DFT results

Compound & Symmetry & System & experiment & Theory & Remark & Highest zone-center phonon [cm-1] \\
\hline
V2MoRu3Si3 & Amm2 & - & - & PET-OMAD-S (machine-learned potential) & without LO-TO splitting & 477 \\
Hg2SSe & R3m & on the lattice of Cd2SSe & - & PBEsol & without LO-TO splitting & 254 \\
delta-WN & P-6m2 & - & - & PBE & without LO-TO splitting & 458 \\
t-zirconia & - & - & highest zone-centre phonon = 648 cm⁻¹ (tetragonal, powder, Raman spectroscopy) & PBE & without LO-TO splitting & 627 \\